First-principles data

The (2 0 -3) surface of monoclinic Cu16GaAl15Se16S16 (No. 5) was studied in r2SCAN, where its surface energy equals 0.54 J/m². double perovskite Ba2MnMoO6 was studied in r²SCAN+U, where its density equals 6.28 g/cm³ and its energy above competing phases equals -38 meV/atom. Within r2SCAN, monoclinic strontium magnesium tetrafluoride (SrMgF4) (No. 4) is found to have a formation energy of -4.02 eV per atom. Within r2SCAN, tetragonal Hf3Tc2In (No. 123) is found to have a net magnetic moment of 0.00 μB per atom. Within r2SCAN, orthorhombic NiCuAl (No. 63) is found to have an energy of the cheapest swap of two unlike atoms of 0.40 eV. Within r²SCAN+rVV10, the (02-21) surface of trigonal NiAgSn2 (No. 164) (spin-unpolarized) is found to have a work function of 4.41 eV. Within r²SCAN+rVV10, CsGeSe3 (P-1) is found to have a volume of 33.7 Å³ per atom. Experimentally, CsGeSe3 (Pna21) has a volume of 34.02 Å³/atom (293 K, diffraction). Within r2SCAN, orthorhombic Pr2Ni3Ge5 (No. 72) is found to have a shear modulus of 62 GPa and a Young's modulus of 157 GPa. Within HSE06, orthorhombic TaSbO4 (No. 52) is found to have a net magnetic moment of 0.00 μB per atom. Within r2SCAN, hexagonal Ce2Co12P7 (No. 174) is found to have a net magnetic moment of 0.34 μB per atom. Within r2SCAN, La17Sn6MoO36 (P1) (remark: the magnetic order is undecided) is found to have a net magnetic moment of 0.05 μB per atom. Within r²SCAN, against HSE06's band edges, As incorporated on the W sublattice (As_W) in monoclinic YWN3 (No. 15) is found to have a defect's donor level, below the conduction-band bottom of 2.10 eV, a defect's acceptor level, above the valence-band top of 1.28 eV and a defect's deepest level, from the nearer band edge of 1.28 eV.